Calculated properties

Calculations on NaTl-type AlLi with hybrid DFT (HSE06) yield an E_form of -0.22 eV/atom. In experiments on AlLi (Fd-3m), the formation enthalpy is -48.6 kJ/mol, or -0.252 eV/atom (experimental value quoted from Barin's thermochemical tables).
Calculations on antifluorite Rb₂S in Fm3̄m with HSEsol yield an E_form of -1.12 eV/atom. Experiment gives it a formation enthalpy of -83.2 kcal/mol (298 K).
With r2SCANh, we obtain for CsCl-type TlCl a bulk modulus of 28 GPa. In the lab, it shows a bulk modulus of 23.63 GPa (CsCl type, single crystal, 298 K, adiabatic, ultrasonic pulse).
With BLYP, we obtain for rock-salt EuO a vL of 4.49 km s⁻¹, a shear wave velocity of 2.66 km s⁻¹ and a Debye temperature of 341 K. In experiments on it, the Debye temperature is 353 K.
With r2SCANh, we obtain for Ni3Ti-type Pd₃Ti a unit cell dimension a of 5.493 angstrom and a unit cell dimension c of 8.962 angstrom. In the lab, it shows a = 5.489, c = 8.964 Å (DO24).
With LAK, we obtain for 2H-WSe2 in P63/mmc an atomic volume of 22.3 Å^3/atom. When WSe2 (P63/mmc) is measured, the volume is 20.15 Å³/atom (diffraction).
With optB86b-vdW, we obtain for rock-salt AgBr in Fm3̄m an atomic volume of 23.8 Å^3/atom. In experiments on it, the volume is 24.07 Å³/atom (diffraction).
With optB88-vdW, we obtain for jeppeite (Ti₆K₂O₁₃) a computed Eg^dir of 2.93 eV. In the lab, it shows a band gap of 3.5 eV (powder).
Calculations on BaIn2O4 in P21/c (on the r2SCAN structure) with HSE06 with spin-orbit coupling yield a computed band-gap energy of 2.71 eV. When it is measured, the band gap is 2.8 eV (monoclinic, powder, diffuse reflectance).
With r2SCAN+rVV10 with independent particles and r2SCAN+rVV10's gap, at 589 nm, we obtain for alpha-CsCl (at the r2SCAN+rVV10 geometry) an index of refraction of 1.75 and a birefringence of 0.000. Experiment gives it a refractive index of 1.651 (at 480.01 nm).
With RPBE, we obtain for potassium blue bronze (Mo₁₀K₃O₃₀) a vL of 3.99 km s⁻¹, a shear wave velocity of 2.29 km s⁻¹ and a Debye temperature of 238 K. In experiments on K0.30MoO3 (alloy, C2/m), the Debye temperature is 320 K (calorimetric, low-temperature specific heat).
Calculations on lacunar spinel V₄AlS₈ in F4̄3m with PBE0 yield a unit cell dimension a of 9.855 angstrom. In the lab, it shows a = 9.656 Å (X-ray powder diffraction).